- InGaAl2N4 in Cm, neutral Al vacancy (site 4 of 4), 32-atom cell: GGA-PBEsol (remark: doubtful: the moment doesn't fit the electron count, so bands are partly filled on this k-mesh) calculated width of the largest electronic gap close to EF 0.844 eV, calculated energy gap between occupied and unoccupied states 0.000 eV
- ScAl2N3 (scandium aluminum nitride) in No. 156, Vac_Sc^×, periodic cell with 24 atoms: HSEsol calculated width of the largest electronic gap close to EF 1.247 eV, calculated energy gap between occupied and unoccupied states 0.900 eV, total spin magnetic moment of the cell 1 μ_B, maximum site-projected spin moment 0.552 μ_B
- Sn2GeSi3N8 in No. 6, C_N (site 6 of 8), x_C = 12.5%: PBE0@PBE (remark: doubtful) calculated width of the largest electronic gap close to EF 2.146 eV
- ScPb2TaO6 (scandium lead tantalum oxide) in No. 38, Sb_Pb, 1 of 6 replaced: GGA-PBE calculated width of the largest electronic gap close to EF 2.470 eV, calculated energy gap between occupied and unoccupied states 0.000 eV
- Rh2O3 in R-3c: HSEsol calculated width of the largest electronic gap close to EF 2.455 eV, calculated energy gap between occupied and unoccupied states 2.455 eV [lab value: band gap = 1.4 eV (I)]
- GeSi2N4 in Pm, neutral N vacancy (site 8 of 8), 28-atom cell: LDA calculated width of the largest electronic gap close to EF 1.740 eV, calculated energy gap between occupied and unoccupied states 0.000 eV
- Sc2InGaO6 (scandium indium gallium oxide) in No. 164, Vac_O^× (next to 3 Ga and 1 Sc), periodic cell with 30 atoms: GGA-PBEsol calculated width of the largest electronic gap close to EF 1.501 eV, calculated energy gap between occupied and unoccupied states 1.501 eV
- pyrite-type HAlO2: r²SCAN+rVV10 calculated width of the largest electronic gap close to EF 6.414 eV, calculated energy gap between occupied and unoccupied states 6.414 eV
- Sn2GeSiO8 in No. 35, Si_Ge^×, periodic cell with 48 atoms: HSE06@PBE calculated width of the largest electronic gap close to EF 3.350 eV, calculated energy gap between occupied and unoccupied states 3.350 eV
- Sc2InN3 (scandium indium nitride) in No. 164, Vac_N^× (next to 3 In and 3 Sc), periodic cell with 24 atoms: PW91 calculated width of the largest electronic gap close to EF 0.672 eV, calculated energy gap between occupied and unoccupied states 0.000 eV
- GaInSSe in No. 187: r²SCAN calculated width of the largest electronic gap close to EF 0.872 eV, calculated energy gap between occupied and unoccupied states 0.872 eV
- CuAlTi2O6 in R3, neutral Li interstitial, 40-atom cell: HSE calculated width of the largest electronic gap close to EF 1.190 eV, calculated energy gap between occupied and unoccupied states 0.622 eV, total spin magnetic moment of the cell 1 μ_B, maximum site-projected spin moment 0.510 μ_B
- SnGeSi2O8 in No. 35: GGA-PBEsol calculated width of the largest electronic gap close to EF 2.427 eV, calculated energy gap between occupied and unoccupied states 2.427 eV
- ordered In0.5Ga0.5N in No. 156: PBE0 calculated width of the largest electronic gap close to EF 1.937 eV, calculated energy gap between occupied and unoccupied states 1.937 eV [lab value: In0.5Ga0.5N (alloy, wurtzite, P63mc): band gap = 1.75 eV (film, 295 K, optical absorption)]
- matlockite-type BaFCl: GLLB-SC calculated width of the largest electronic gap close to EF 9.425 eV, calculated energy gap between occupied and unoccupied states 9.425 eV
- ordered In0.5Al0.5N in No. 156: HSE06+D3(BJ) calculated width of the largest electronic gap close to EF 1.303 eV, calculated energy gap between occupied and unoccupied states 1.303 eV [lab value: In0.5Al0.5N (alloy, wurtzite, P63mc): optical gap = 2.56 eV (film, sputtered on sapphire, degenerate n-type 10^20-10^21 cm-3, Burstein-Moss shifted)]
- ordered Sn0.5Ge2.5N4 in No. 6: HSE06@PBE calculated width of the largest electronic gap close to EF 2.987 eV, calculated energy gap between occupied and unoccupied states 2.987 eV
- MoW3Se7Te in No. 8, Ta_W (site 1 of 3), 1 of 6 replaced: vdW-DF2 calculated width of the largest electronic gap close to EF 0.684 eV, calculated energy gap between occupied and unoccupied states 0.000 eV
- wurtzite copper(I) iodide, Te_I, 1 of 18 replaced: GFN1-xTB (tight binding) calculated width of the largest electronic gap close to EF 2.617 eV, calculated energy gap between occupied and unoccupied states 0.000 eV [lab value: undoped CuI (zincblende, F-43m): band gap = 3.1 eV]
- 6H-silicon carbide, Vac_C^× (site 1 of 3), periodic cell with 48 atoms: GGA-PBEsol calculated width of the largest electronic gap close to EF 0.771 eV, calculated energy gap between occupied and unoccupied states 0.286 eV [lab value: undoped SiC (6-layer polytype, P63mc): band gap = 3.02 eV (optical)]
- K2SnAs2 (potassium tin arsenide) in No. 15: HSE calculated width of the largest electronic gap close to EF 1.645 eV, calculated energy gap between occupied and unoccupied states 1.645 eV
- CrReO4 in P-43m, N substituting for O, 6.25% N: HSEsol calculated width of the largest electronic gap close to EF 0.397 eV, calculated energy gap between occupied and unoccupied states 0.397 eV, total spin magnetic moment of the cell 19 μ_B, maximum site-projected spin moment 3.244 μ_B
- ordered Hg0.2Zn0.8Te in No. 82: GGA-PBEsol calculated width of the largest electronic gap close to EF 0.777 eV, calculated energy gap between occupied and unoccupied states 0.777 eV
- Mg2Sn3O8 (magnesium tin oxide) in No. 186, Li_Mg (6-fold site), 1 of 4 replaced: HSE calculated width of the largest electronic gap close to EF 3.355 eV, calculated energy gap between occupied and unoccupied states 0.000 eV, total spin magnetic moment of the cell 1 μ_B, maximum site-projected spin moment 0.114 μ_B
- SrCaAsI in Pmm2, neutral Sr vacancy, 32-atom cell: PBE0@PBE calculated width of the largest electronic gap close to EF 2.023 eV, calculated energy gap between occupied and unoccupied states 2.023 eV
- ordered WSe1.5Te0.5 in No. 156, Vac_Se^× (site 3 of 3), periodic cell with 24 atoms: GGA-PBEsol calculated width of the largest electronic gap close to EF 0.486 eV, calculated energy gap between occupied and unoccupied states 0.486 eV
- ordered Ge1.5Si1.5N4 in No. 6, C_N (site 4 of 8), 1 of 16 replaced: GGA-PBEsol calculated width of the largest electronic gap close to EF 2.335 eV, calculated energy gap between occupied and unoccupied states 0.556 eV
- tin diselenide, two-dimensional (2D) nanosheet, biaxial strain ε∥ = +1.5%: HSE calculated width of the largest electronic gap close to EF 1.525 eV, calculated energy gap between occupied and unoccupied states 1.525 eV
- wurtzite cadmium selenide in No. 186: HSE calculated width of the largest electronic gap close to EF 1.702 eV, calculated energy gap between occupied and unoccupied states 1.702 eV [lab value: band gap = 1.74 eV (α, 298 K)]
- GeSSe in No. 9: GGA-PBEsol calculated width of the largest electronic gap close to EF 1.935 eV, calculated energy gap between occupied and unoccupied states 1.935 eV
- ordered Ga0.125Al0.875N in No. 6, Vac_N^× (site 1 of 8), periodic cell with 32 atoms: r²SCAN calculated width of the largest electronic gap close to EF 3.280 eV, calculated energy gap between occupied and unoccupied states 0.000 eV
- ordered Si0.5Ge0.5 in No. 8, biaxial ε∥ = -2% in (11-20) ∥ {110}_cubic: PBE0 calculated width of the largest electronic gap close to EF 1.301 eV, calculated energy gap between occupied and unoccupied states 1.301 eV [lab value: Si0.5Ge0.5 (alloy, amorphous): optical gap = 1.45 eV (film, hydrogenated a-Si,Ge:H, about 50 at.% Ge, glow discharge, Tauc plot)]